First-principles data

The (11-20) surface of Al4GaP2Sb3 [R3m] (8.3 Å film) was studied in DFT-PBEsol, where its theoretical E_gap equals 0.74 eV.
A two-dimensional (2D) nanosheet of Ga6Te3SeS2 was studied in DFT-HSE06, where its theoretical E_gap equals 1.88 eV.
The (100) surface of GaIn2P3 [Imm2] (8.0 Å film) was studied in HSE06@PBE, where its theoretical E_gap equals 1.95 eV.
The (010) surface of Mo5Ta [Cmmm] (20.2 Å film) was studied in DFT-PBEsol, where its theoretical E_gap equals 0.00 eV.
The (100) surface of orthorhombic magnesium silicon nitride (13.2 Å film) was studied in HSE06@PBE, where its theoretical E_gap equals 3.56 eV. Measurements on bulk MgSiN2 (Pna21) find a band gap of 5.6 eV (X-ray emission and absorption).
Within DFT-PBE, the (11-20) surface of SnPb4Se5 [R-3m] (4.4 Å film) is found to have a theoretical E_gap of 1.38 eV.
The (100) surface of R-Nb2O5 [C2/m] (6.5 Å film) was studied in HSE06@PBE, where its theoretical E_gap equals 3.98 eV. In experiments on Nb2O5 (phase not stated), the band gap is 3.4 eV (n-type).
Sn4Se3S5 [Cm] was studied in HSE06@PBE, where its theoretical E_gap equals 1.53 eV. In the lab, SnS1.25Se0.75 (alloy, P-3m1) shows an optical gap of 1.71 eV (300 K, piezoreflectance).
Within HSE06@PBE, the (010) surface of AgTlTe [Pnma] (7.4 Å film) is found to have a theoretical E_gap of 1.49 eV.
Within optB88-vdW, the (010) surface of CsI3 (cesium triiodide) [Pnma] (10.2 Å film) is found to have a theoretical E_gap of 1.51 eV. Experiment gives bulk CsI3 (Pnma) a band gap of 1.79 eV (single crystal).
Within PBE+rVV10L, the (11-20) surface of GaAgSbCl [R3m] (8.7 Å film) is found to have a theoretical E_gap of 1.46 eV.
Within PBE+D3(BJ), WMoSe2Te2 [Pm] is found to have a theoretical E_gap of 0.78 eV.
The (100) surface of NbAs (niobium arsenide) [I41md] (3.4 Å film) was studied in AM05, where its theoretical E_gap equals 0.00 eV. Experiment gives bulk NbAs (I41md) a band gap of 0 eV (metallic, no gap).
Within DFT-PBEsol, the (11-20) surface of Ga2NP [R3m] (7.0 Å film) is found to have a theoretical E_gap of 1.01 eV.
Within DFT-PBE, NbAlPb2O6 [P4/mmm] is found to have a theoretical E_gap of 0.78 eV.
The (10-10) surface of 2H-gallium(III) arsenide (3.5 Å film) was studied in HSE06@PBE, where its theoretical E_gap equals 2.47 eV. Experiment gives bulk GaAs (phase not stated) a band gap of 1.42 eV (crystalline material).
Within HSE06@PBE, AlGaSb2 [R3m] is found to have a theoretical E_gap of 1.02 eV.
Within DFT-HSE06, GaIn2As3 [F222] is found to have a theoretical E_gap of 0.30 eV.
Within WC, SrAlSn [P63/mmc] is found to have a theoretical E_gap of 0.00 eV.
The (100) surface of Cu2CdTiS4 [I-42m] (13.6 Å film) was studied in HSE06+D3(BJ), where its theoretical E_gap equals 1.29 eV.
Within DFT-HSE06, InSc2N3 [P-3m1] is found to have a theoretical E_gap of 2.15 eV.
Within HSE06+D3(BJ), a sheet of Bi2Sb2Se3Te3 [Pm] (1 layer) is found to have a theoretical E_gap of 0.80 eV.
Within DFT-PBE, the (110) surface of NbC (niobium monocarbide) [F-43m] (6.8 Å film) is found to have a theoretical E_gap of 0.00 eV. In experiments on bulk NbC (phase not stated), the band gap is 0 eV (a metal, no gap).
The (10-10) surface of NbTa2N3 [P-62c] (4.5 Å film) was studied in DFT-r2SCAN, where its theoretical E_gap equals 0.00 eV.
CoNb2O6 (cobalt niobate) [C2/m] was studied in DFT-PBEsol (remark: doubtful: the gap is so narrow that the bands may be crossed or inverted), where its theoretical E_gap equals 0.03 eV.
Within vdW-DF, LaScNb2O8 [I-4] is found to have a theoretical E_gap of 3.30 eV.
Within DFT-HSE06, K2AuP [Cmcm] is found to have a theoretical E_gap of 1.53 eV.
Within HSE06@PBE, RbGeCl3 [P21/m] is found to have a theoretical E_gap of 4.53 eV. Experiment gives RbGeCl3 (P21/m) an optical gap of 3.9 eV (powder, UV-visible absorption edge).
Within DFT-PBEsol, the (010) surface of SiGe2N4 [P21/m] (4.5 Å film) is found to have a theoretical E_gap of 0.58 eV.
Within DFT-r2SCAN, a slab model of the (10-10) surface of ZnS (zinc sulphide) (about 10 Å thick) is found to have a theoretical E_gap of 2.87 eV.
The (110) surface of ZnMg3O4 [P4/mmm] (10.6 Å film) was studied in DFT-PBE, where its theoretical E_gap equals 2.43 eV.
InGa5As6 [Cm] was studied in HSE06+D3(BJ) (remark: doubtful: the result may owe much to the strain of another method's geometry), where its theoretical E_gap equals 0.74 eV.